Calculated properties

cubic Mg3CdS4 in P-43m, No. 215, -4.5% biaxial strain in the (111) plane, other dimensions held
functional: DFT (PBEsol)
hole mass (harmonic mean over directions): 0.596 m_e
energy relative to the unstrained cell: 43.85 meV/atom
mean in-plane stress, positive in tension: -7.199 GPa

monoclinic Ge8SSe5Te2 in Pm, No. 6
functional: DFT-LDA
hole mass (harmonic mean over directions): 0.370 m_e

YScGaN3 in I4mm
functional: DFT (PBEsol)
remark: doubtful
hole mass (harmonic mean over directions): 0.398 m_e

tetragonal Au8O3S in P-42m, No. 111, +0.8% biaxial strain in the (001) plane
functional: DFT-LDA
hole mass (harmonic mean over directions): 0.672 m_e

tetragonal K2NaScF6 in P4/mmm, No. 123, +0.8% biaxial strain in the (110) plane
functional: DFT-LDA
remark: doubtful
hole mass (harmonic mean over directions): 8.617 m_e

orthorhombic TaNbO5 in Pmc21, No. 26
functional: r2SCAN meta-GGA
remark: doubtful
hole mass (harmonic mean over directions): 4.459 m_e

trigonal Sc2AlN3 in P-3m1, No. 164
functional: r2SCAN meta-GGA
hole mass (harmonic mean over directions): 0.433 m_e
shear modulus (Hill average): 158.9 GPa
Young's modulus (Hill average): 386.9 GPa
elastic constant C11: 457.5 GPa
elastic constant C12: 129.3 GPa

cuprite (Cu2O)
functional: DFT-LDA
hole mass (harmonic mean over directions): 0.307 m_e
shear modulus (Hill average): 4.58 GPa
Young's modulus (Hill average): 13.59 GPa
elastic constant C11: 156.4 GPa
elastic constant C12: 141.6 GPa
observed: hole mass 0.575 m_e (cuprite, time-resolved cyclotron resonance), shear modulus 10.3 GPa (single crystal, ultrasonic), Young's modulus 30.1 GPa, C11 116.5 GPa (pulse-echo), C12 105 GPa

orthorhombic BaCO3 in Pnma, No. 62
functional: DFT (PBE)
hole mass (harmonic mean over directions): 2.250 m_e

ScBi2FeO6 in R3
functional: revPBE
hole mass (harmonic mean over directions): 3.190 m_e
largest spin moment on one atom: 3.911 μB

trigonal Lu2Ge2O5 in P-3m1, No. 164, at 6 GPa
functional: r2SCAN meta-GGA
hole mass (harmonic mean over directions): 1.442 m_e

cubic Ge3N4 in I-43d, No. 220, +1.5% biaxial strain in the (111) plane, other dimensions held
functional: DFT (PBEsol)
hole mass (harmonic mean over directions): 1.454 m_e
energy relative to the unstrained cell: 7.121 meV/atom
mean in-plane stress, positive in tension: 6.859 GPa

trigonal MgGe2ZrO5 in P3m1, No. 156, +1.5% biaxial strain in the (0001) plane, other dimensions held
functional: optB88-vdW
hole mass (harmonic mean over directions): 4.118 m_e

tetragonal LuYAl2O6 in P4/mmm, No. 123, on the lattice of LaYAl2O6
functional: DFT (PBE)
hole mass (harmonic mean over directions): 0.769 m_e

GaS in P-6m2
functional: r2SCAN+D3(BJ)
hole mass (harmonic mean over directions): 0.423 m_e

rhombohedral Al2Te3 in R3, No. 146
functional: DFT-LDA
hole mass (harmonic mean over directions): 0.400 m_e

orthorhombic BaSrTiZrO6 in Pmmm, No. 47
functional: DFT-LDA
hole mass (harmonic mean over directions): 1.234 m_e

rhombohedral ZnGeTi2O6 in R3, No. 146, -2% biaxial strain in the (0001) plane
functional: DFT (PBE)
hole mass (harmonic mean over directions): 3.905 m_e
energy relative to the unstrained cell: 7.195 meV/atom
mean in-plane stress, positive in tension: -4.968 GPa

monoclinic HfGeSi2O8 in Pm, No. 6, -1.5% biaxial strain in the (010) plane
functional: DFT (PBE)
hole mass (harmonic mean over directions): 1.569 m_e

beta-P4S5, +1.8% shear strain between [100] and [010]
functional: rev-vdW-DF2
remark: doubtful
hole mass (harmonic mean over directions): 1.732 m_e

monoclinic Pb3Ti2SnO9 in Pm, No. 6, +2.25% biaxial strain in the (001) plane, other dimensions held
functional: r2SCAN meta-GGA
hole mass (harmonic mean over directions): 0.694 m_e
energy relative to the unstrained cell: 11.60 meV/atom
mean in-plane stress, positive in tension: 6.216 GPa

hexagonal Bi2InGaO6 in P-6m2, No. 187
functional: rSCAN
hole mass (harmonic mean over directions): 1.309 m_e

monoclinic Ge3Si3N8 in C2, No. 5
functional: DFT (PBE)
remark: doubtful
hole mass (harmonic mean over directions): 1.394 m_e

tetragonal Cu2AlGaS4 in I-4, No. 82, -3% biaxial strain in the (001) plane
functional: DFT-LDA
remark: doubtful
hole mass (harmonic mean over directions): 0.440 m_e